Computed values

PdSi (palladium monosilicide) (F-43m, #216) by PET-OMAD-S (machine-learned potential) -> volume 19.5 Å³/atom; vs observed: PdSi (Pnma): volume = 14.51 Å³/atom (diffraction)
Pt2Pd3Ge2Si3 (P3m1, #156) by PET-OMat-S (machine-learned potential) -> volume 17.2 Å³/atom
TiN (titanium nitride) by r2SCAN -> volume 9.5 Å³/atom; vs observed: volume = 9.51 Å³/atom (diffraction)
Ca2In2O5 (Ima2, #46) by MACE-MPA-0+D3(BJ) (machine-learned potential) -> volume 14.4 Å³/atom